DFT results

formula	symmetry	case	functional	remark	highest-frequency Γ mode without LO–TO splitting [cm-1]	expt.
AgCuCl2	R-3m	-	PBEsol	without LO-TO splitting	218	-
tetragonal InRh2LaSb	No. 107	-	MACE-MPA-0 (machine-learned potential)	without LO-TO splitting	192	-
cubic MgSr	No. 221	4 GPa	r²SCAN+D4	without LO-TO splitting	209	-
orthorhombic Sn8AuPd	No. 21	-	PBEsol	without LO-TO splitting	160	-
hexagonal CuCo	No. 187	-	MACE-MPA-0 (machine-learned potential)	without LO-TO splitting	245	-
tetragonal NbTaK2O6	No. 123	-	LDA	without LO-TO splitting	849	-
fluorite-type nickel disilicide	-	-	PBE	without LO-TO splitting	313	-
CrFeCo6Si8	R3	-	SevenNet-l3i5 (machine-learned potential)	without LO-TO splitting	436	-
CuPt-ordered AlInP2	-	-	PBEsol	without LO-TO splitting	418	-
tetragonal SnIn2Ag2Sb	No. 115	-	MACE-MPA-0 (machine-learned potential)	without LO-TO splitting	121	-
hexagonal MoRuCN	No. 187	-	MACE-MPA-0 (machine-learned potential)	without LO-TO splitting	519	-
monoclinic V3HfSi3Ge	No. 6	-	PET-OMat-S (machine-learned potential)	without LO-TO splitting	461	-
rhombohedral YNaAsBr	No. 160	(0001) biaxial strain, ε = -1%	PET-OMAD-S (machine-learned potential)	without LO-TO splitting	214	-
wurtzite gallium mononitride	-	-	RPBE	without LO-TO splitting	639	highest zone-centre phonon 692 cm⁻¹ (300 K, inelastic x-ray scattering)
trigonal Ge3Si5	No. 156	(0001) biaxial strain, ε = -1.5%	PBEsol	without LO-TO splitting	498	-
tetragonal AlGa2Sb3	No. 119	-	PBEsol	without LO-TO splitting	328	-